Simulation summary

crystal	symmetry	case	theory	remark	result	measured
Zn2SSe	P3m1	+3% biaxial strain in the (0001) plane	DFT-PBEsol	-	energy relative to the unstrained cell 15.08 meV/atom; mean in-plane stress, positive in tension 3.865 GPa	-
ordered InP0.75As0.25	#8	(001) plane strained biaxially by +1.5%	PBEsol+D3	doubtful: the gap is so narrow that the bands may be crossed or inverted	calculated smallest direct gap 0.142 eV	-
hexagonal close-packed nickel	-	-	DFT-PBE	doubtful	net moment 0.61 μB per atom	Ni (Fm-3m): saturation moment per atom = 0.606 μB (at absolute zero)
hexagonal potassium carbonate	-	-	DFT-PBE	-	volume 17.2 Å³ per atom	K2CO3 (P21/c): volume = 15.66 Å³/atom (diffraction)
Au10SnBi	#5	-	DFT-PBEsol	-	density of states within about 0.4 eV of the Fermi level 0.307 states/eV per atom	-
hexagonal nickel nitride	-	(0001) plane strained biaxially by -2%	PBE+rVV10L	-	density of states within about 0.2 eV of the Fermi level 0.610 states/eV per atom; energy relative to the unstrained cell 7.001 meV/atom; mean in-plane stress, positive in tension -5.821 GPa	-
BiSb3S2Te4	#160	(001) plane strained biaxially by +1.2%	PBE+D3(BJ)	-	lattice constant a 4.230 Å; lattice constant c 56.86 Å; density 6.494 g/cm³; mean distance to the nearest neighbour 2.929 Å; shortest distance from S to its first shell of neighbours 2.737 Å; longest distance from S to its first shell of neighbours 2.786 Å	-
Sr2ZrMnO6	#123	-	DFT-HSE06	not the ground state	net moment 0.30 μB per atom	-
copper indium diselenide	#160	uniaxial [11-20] strain of -1%	DFT-PBEsol	-	mean transverse strain 0.347 %	-
molybdenum ditelluride	-	sheet, +2.4% in-plane biaxial strain	DFT-PBE	-	electron affinity 4.10 eV	-
Sr3Mn2P2As2	#15	-	DFT-PBE	-	largest spin moment on one atom 2.760 μB	-
ordered AlP0.2As0.4Sb0.4	#8	fixed Ga5PAs2Sb2 cell	DFT-PBE	-	mean electron mass 0.37 electron masses	-
HfZrTi2Si4	Pm	-1.5% uniaxial strain along [010]	DFT-PBEsol	-	longest distance from Si to its first shell of neighbours 2.866 Å; mean transverse strain 0.461 %	-
HfZrO4	P-4m2	at 9 GPa	DFT-PBEsol	-	calculated band gap 4.22 eV	-
CaAl2ZrO6	#155	-	DFT-PBE	-	calculated band gap 3.70 eV	-
RuPdIrSi6	#156	-	MACE-MPA-0 (machine-learned potential)	without LO-TO splitting	top optical phonon 324 cm⁻¹	-